Lu5Y3O12 (space group #24), at 300 K / r²SCAN / frequency at 50% cumulative lattice thermal conductivity: 51 cm^-1 / frequency at 90% cumulative lattice thermal conductivity: 93 cm^-1
delafossite CuCoO2 / r²SCAN+U / mean on-site interatomic force constant (IFC) for Cu: 177 N/m / mean on-site interatomic force constant (IFC) for Co: 521 N/m / mean on-site interatomic force constant (IFC) for O: 317 N/m
MoSeS (space group P-3m1), at 600 K / r²SCAN+rVV10 / frequency at 50% cumulative lattice thermal conductivity: 86 cm^-1 / frequency at 90% cumulative lattice thermal conductivity: 145 cm^-1
KInP2S7 (space group #5), mobile holes (h⁺) / r²SCAN with spin–orbit coupling / thermoelectric power (TEP) at 900 K with doping of 1e+18 per cubic centimetre: 752 μV K⁻¹ / thermoelectric power (TEP) at 900 K with doping of 1e+19 per cubic centimetre: 554 μV K⁻¹ / thermoelectric power (TEP) at 900 K with doping of 1e+20 per cubic centimetre: 355 μV K⁻¹ / thermoelectric power (TEP) at 900 K with doping of 1e+21 per cubic centimetre: 159 μV K⁻¹
RbAg3Se2 (space group #12) / r²SCAN / mean on-site interatomic force constant (IFC) for Rb: 24 N/m / mean on-site interatomic force constant (IFC) for Ag: 48 N/m / mean on-site interatomic force constant (IFC) for Se: 76 N/m
Hf3N4 (space group C2/m) / r²SCAN with spin–orbit coupling (remark: The undoped crystal's own electrons and holes change the coefficient by 10 μV/K or more up to 10¹⁸ per cm³ at 900 K, and the second set's often at heavier doping and lower temperature too. Those values hang on the gap, and on giving electrons and holes the same relaxation time. r2SCAN usually makes a gap too narrow. HSE06 gives these bands a gap of 1.88 eV) / undoped electrical conductivity over relaxation time at 900 K: 0.0044 ×10¹⁸ per Ω m s
TlDyP2Se6 (space group P21) / r²SCAN / mean optical dielectric constant: 7.50 / isotropic average of the static dielectric tensor: 12.6 / average polar phonon energy: 15 meV / average phonon energy: 21 meV
Ba2SrF6 (space group #71), CB electrons / r²SCAN with spin–orbit coupling / maximum PF/τ at 300 K with a Seebeck coefficient of at least 100 μV/K in magnitude: 3.0 ×10¹⁰ W/(m K² s) / maximum PF/τ at 600 K with a Seebeck coefficient of at least 100 μV/K in magnitude: 8.3 ×10¹⁰ W/(m K² s) / maximum PF/τ at 900 K with a Seebeck coefficient of at least 100 μV/K in magnitude: 18 ×10¹⁰ W/(m K² s)
KGa3 (space group #119) / r²SCAN / wavenumber ν̃ of the most intense IR line: 149 cm^-1 / intensity of the strongest infrared line: 107 km/mol / infrared intensity sum: 331 km/mol / ω_LO,max: 285 cm^-1
indium monofluoride (space group #129) / r²SCAN with spin–orbit coupling (remark: The undoped crystal's own electrons and holes change the coefficient by 10 μV/K or more up to 10²¹ per cm³ at 300 K, up to 10²¹ at 600 K and up to 10²¹ at 900 K, and the second set's often at heavier doping and lower temperature too. Those values, of which some even have their sign reversed, hang on the overlap, and on giving electrons and holes the same relaxation time. r2SCAN can close a real gap. HSE06 gives these bands no gap) / Seebeck coefficient at zero doping and T = 300 K: -7 μV K⁻¹ / Seebeck coefficient at zero doping and T = 600 K: -14 μV K⁻¹ / Seebeck coefficient at zero doping and T = 900 K: -21 μV K⁻¹
PrTeCl (space group #129), mobile holes (h⁺) / r²SCAN with spin–orbit coupling (remark: The undoped crystal's own electrons and holes change the coefficient by 10 μV/K or more up to 10¹⁸ per cm³ at 600 K and up to 10¹⁹ at 900 K, and the second set's often at heavier doping and lower temperature too. Those values hang on the gap, and on giving electrons and holes the same relaxation time. r2SCAN usually makes a gap too narrow. In the DFT code and without spin-orbit coupling, HSE06 gives these bands a gap of 1.01 eV) / maximum S²σ/τ at 300 K: 4.5 ×10¹⁰ W/(m K² s) / maximum S²σ/τ at 600 K: 13 ×10¹⁰ W/(m K² s) / maximum S²σ/τ at 900 K: 22 ×10¹⁰ W/(m K² s)
PdSnS (space group #198), at 300 K / r²SCAN / 100 × F_cubic/F_harmonic at classical thermal displacements: 18 / percentage contribution of four-phonon processes to the scattering of heat-carrying phonons: 4 / tunnelling contribution as a percentage of thermal conductivity: 1
ZnGaAlS4 (space group I-4) / r²SCAN / highest lattice vibrational frequency: 481 cm^-1 / ω_LO,max at Γ: 481 cm^-1 / average phonon frequency: 248 cm^-1 / Debye characteristic temperature from the first moment of the phonon spectrum: 476 K / width of the largest phonon bandgap: 42 cm^-1 / zero-point energy correction: 46.2 meV atom⁻¹
CaAl2Te4 (space group #125) / r²SCAN+rVV10 / atomic volume: 31.3 Å3/atom
PbGaO(BO3) (space group #62) / r²SCAN / distance to the convex hull: 0.0 meV atom⁻¹ / cohesive energy (E_coh): 5.41 eV/atom / ρ_calc: 6.79 g/cc / E_form (SOC): -2.053 eV/atom
Zn3InGaO6 (space group #160) / r²SCAN / elastic modulus c11: 244 GPa / elastic modulus c12: 141 GPa / elastic modulus c13: 119 GPa / elastic modulus c33: 265 GPa / elastic modulus c44: 49.3 GPa / elastic modulus c14: -4.8 GPa
boron nitride (space group #42) / HSE06 / ion-clamped dielectric constant: 3.75 / refractive index (RI): 1.94 / n_max − n_min: 0.489 / electronic zero-frequency reflectivity R(0): 0.102 / electronic contribution to the polarizability: 2.03 Å³ per formula unit [measured: BN (cubic): electronic permittivity 4.5 (polycrystal, 298 K, hot-pressed compact of crystallites, infrared reflectivity oscillator analysis); BN (hexagonal layered (hBN), P63/mmc): size of the birefringence 0.9 (single crystal, at 250 nm, optically negative, imaging spectroscopic ellipsometry); BN (phase not stated): refractive index 2.117 (at 589 nm, cation coordination 4, mean if anisotropic)]
MnP-type palladium monosilicide (space group #62) / r²SCAN / single-axis rms displacement u_rms (Pd, 298 K): 0.073 Å / single-axis rms displacement u_rms (Si, 298 K): 0.075 Å
CrVS4 (space group #187) / r²SCAN+rVV10 / single-axis rms displacement u_rms (Cr, 0 K): 0.040 Å / single-axis rms displacement u_rms (V, 0 K): 0.040 Å / single-axis rms displacement u_rms (S, 0 K): 0.048 Å
CaAg2RhF8 (space group P2/m) / PBEsol+U (remark: has imaginary modes) / ion-clamped dielectric constant: 3.26 / refractive index (RI): 1.81 / n_max − n_min: 0.274 / electronic zero-frequency reflectivity R(0): 0.083 / electronic contribution to the polarizability: 19.2 Å³ per formula unit / ω_LO,max: 623 cm^-1
Ba4CuNb3O12 (space group #229) / r²SCAN (remark: has imaginary modes) / frequency of the most unstable phonon mode: -199 cm^-1
Sr2FeAlO6 (space group #123), at 600 K / r²SCAN+U / 100 × F_cubic/F_harmonic at classical thermal displacements: 22 / percentage contribution of four-phonon processes to the scattering of heat-carrying phonons: 13 / tunnelling contribution as a percentage of thermal conductivity: 19
silver aluminum telluride (space group #31) / r²SCAN+rVV10 and r²SCAN / elastic modulus c11: 64.4 GPa / elastic modulus c12: 27.8 GPa / elastic modulus c13: 37.9 GPa / elastic modulus c22: 71.1 GPa / elastic modulus c23: 39.4 GPa / elastic modulus c33: 57.9 GPa
CaSb2Te4 (space group #166) / r²SCAN and r²SCAN+rVV10 / ion-clamped dielectric constant: 17.2 / ε_0 − ε_∞: 35.1 / refractive index (RI): 4.14 / n_max − n_min: 0.903 / electronic zero-frequency reflectivity R(0): 0.373 / electronic contribution to the polarizability: 46.4 Å³ per formula unit